DFT results

Formula  Symmetry  System  measured  Functional  Remark  Result
GaAl2P2As  P3m1  -  -  GGA-PBEsol  -  calculated widest DOS gap near the Fermi level EF 1.321 eV; calculated occupied-unoccupied gap 1.321 eV
Si3Ge3N8  Pm  -  -  GGA-PBEsol  -  calculated widest DOS gap near the Fermi level EF 3.259 eV; calculated occupied-unoccupied gap 3.259 eV
ordered Hf0.75Zr0.25O2  #121  -  -  PBE0  -  calculated widest DOS gap near the Fermi level EF 6.890 eV; calculated occupied-unoccupied gap 6.890 eV
TaNbO5  #6  -  -  GGA-PBEsol  -  calculated widest DOS gap near the Fermi level EF 1.754 eV; calculated occupied-unoccupied gap 1.754 eV
B6C3SeS2  -  neutral Se-on-S antisite in a sheet, 36-atom cell  -  SCAN  -  calculated widest DOS gap near the Fermi level EF 1.358 eV; calculated occupied-unoccupied gap 1.358 eV
ordered Sb2Se1.5Te1.5  -  P_Se (site 3 of 3) in a sheet, 1 in 6  -  DFT-LDA  doubtful  calculated widest DOS gap near the Fermi level EF 0.667 eV
In2GaN3  P3m1  neutral Ga interstitial, 36-atom cell  -  GGA-PBEsol  doubtful  calculated widest DOS gap near the Fermi level EF 0.403 eV
HfGeTi2O8  #143  N_O (next to 1 Hf and 1 Ti), 12.5% N  -  r²SCAN  -  calculated widest DOS gap near the Fermi level EF 2.700 eV
wurtzite CdS  P63mc  neutral S vacancy, 36-atom cell  undoped CdS (P63mc): band gap = 2.4 eV (bulk)  optB88-vdW  -  calculated widest DOS gap near the Fermi level EF 1.779 eV; calculated occupied-unoccupied gap 1.779 eV
ordered LiTa0.5Nb0.5O3  #146  -  -  HSE06@PBE  -  calculated widest DOS gap near the Fermi level EF 5.468 eV; calculated occupied-unoccupied gap 5.468 eV
ordered Mg0.2Zn0.8O  #166  neutral Va_Zn (site 1 of 2), 40-atom cell  Mg0.2Zn0.8O (alloy, wurtzite, P63mc): optical gap = 3.75 eV (film, 300 K, nominal composition, Mg fraction 0.1725 by EDX, Tauc plot of absorption)  r²SCAN  -  calculated widest DOS gap near the Fermi level EF 1.863 eV; calculated occupied-unoccupied gap 0.000 eV
TiSi3C4  #25  neutral Va_Ti, 32-atom cell  -  GFN1-xTB (tight binding)  -  calculated widest DOS gap near the Fermi level EF 0.309 eV; calculated occupied-unoccupied gap 0.000 eV
ordered Ga0.2Al0.8As0.8Sb0.2  #160  neutral Ga_i, 40-atom cell  -  GGA-PBE  -  calculated widest DOS gap near the Fermi level EF 0.727 eV; calculated occupied-unoccupied gap 0.000 eV
WMoO6  P4/n  neutral Mo-on-W antisite, 32-atom cell  -  HSE06@PBE  -  calculated widest DOS gap near the Fermi level EF 2.303 eV; calculated occupied-unoccupied gap 2.303 eV
lanthana  #12  Cl_O (4-fold site), under -2.4% of biaxial strain in the (10-10) plane, 1 in 24  undoped La2O3 (P-3m1): band gap = 5.4 eV  DFT-LDA  -  calculated widest DOS gap near the Fermi level EF 3.391 eV; calculated occupied-unoccupied gap 0.000 eV
GeSiO4  P21  neutral Ge vacancy, 24-atom cell  -  HSE06@PBE  doubtful  calculated widest DOS gap near the Fermi level EF 2.461 eV
GeSi5  #6  -  -  GGA-PBE  -  calculated widest DOS gap near the Fermi level EF 0.492 eV; calculated occupied-unoccupied gap 0.492 eV
SnSi5C6  P3m1  -  -  SCAN  -  calculated widest DOS gap near the Fermi level EF 0.977 eV; calculated occupied-unoccupied gap 0.977 eV
In2GaP3  #156  neutral Va_P (next to 1 Ga and 3 In), under +0.5% of biaxial strain in the (0001) plane ({111} on the underlying cubic axes), 24-atom cell  -  B3LYP  -  calculated widest DOS gap near the Fermi level EF 0.585 eV; calculated occupied-unoccupied gap 0.000 eV
Mg3H4O5  P-3m1  -  -  HSE  -  calculated widest DOS gap near the Fermi level EF 5.639 eV; calculated occupied-unoccupied gap 5.639 eV
beta-germanium nitride  -  S_N (site 2 of 2), 12.5% S  -  DFT-LDA  -  calculated widest DOS gap near the Fermi level EF 0.294 eV; calculated occupied-unoccupied gap 0.000 eV
SnGeO4  Pnc2  neutral Ge-on-Sn antisite, 24-atom cell  -  r²SCAN  -  calculated widest DOS gap near the Fermi level EF 1.675 eV; calculated occupied-unoccupied gap 1.675 eV
B3N2P  #8  -  -  PBE+D3(BJ)  -  calculated widest DOS gap near the Fermi level EF 1.092 eV; calculated occupied-unoccupied gap 1.092 eV
ordered RbCaAs0.5Sb0.5  #99  neutral As_Sb, under +1.5% of biaxial strain in the (001) plane, 24-atom cell  -  HSE06@PBE  -  calculated widest DOS gap near the Fermi level EF 1.921 eV; calculated occupied-unoccupied gap 1.921 eV
stannite copper cadmium germanium selenide  #121  -  band gap = 1.2 eV (tetragonal stannite, single crystal, 300 K, optical absorption)  r²SCAN  -  calculated widest DOS gap near the Fermi level EF 0.244 eV; calculated occupied-unoccupied gap 0.153 eV
ordered Ga0.5Al0.5P0.5As0.5  #160  neutral P_i, 28-atom cell  -  optB86b-vdW  -  calculated widest DOS gap near the Fermi level EF 0.442 eV; calculated occupied-unoccupied gap 0.000 eV
ordered KTa0.5Nb0.5O3  #6  neutral Va_O (site 4 of 5), 30-atom cell  undoped KTa0.5Nb0.5O3 (alloy): band gap = 3.6 eV  HSEsol  doubtful: the moment doesn't fit the electron count, so bands are partly filled on this k-mesh  calculated widest DOS gap near the Fermi level EF 2.574 eV; calculated occupied-unoccupied gap 0.000 eV; net spin magnetization integrated over the cell 0.500 μ_B; maximum atom-resolved spin moment 0.088 μ_B
cubic cadmium fluoride  -  -  band gap = 8.0 eV (cubic fluorite)  PW91  -  calculated widest DOS gap near the Fermi level EF 2.914 eV; calculated occupied-unoccupied gap 2.914 eV
GaAlO3  Cm  Sn substituting for Ga (6-fold site), 25% Sn  GaAlO3 (alloy, R-3c): band gap = 6.45 eV (film, XPS energy-loss onset)  GGA-PBE  -  calculated widest DOS gap near the Fermi level EF 2.290 eV; calculated occupied-unoccupied gap 0.000 eV
cubic BaSnO3  Pm-3m  -  band gap = 3.1 eV (perovskite)  HSE06@PBE  -  calculated widest DOS gap near the Fermi level EF 2.511 eV; calculated occupied-unoccupied gap 2.511 eV
ordered Hf0.25Ti0.75O2  #10  N_O (site 1 of 4), 6.25% N  -  MS2  -  calculated widest DOS gap near the Fermi level EF 1.975 eV; calculated occupied-unoccupied gap 0.000 eV
zinc-blende ZnSe  F-43m  Cu substituting for Zn, 1 in 16  undoped ZnSe (cubic, F-43m): band gap = 2.8 eV  GGA-PBEsol  -  calculated widest DOS gap near the Fermi level EF 1.079 eV; calculated occupied-unoccupied gap 0.000 eV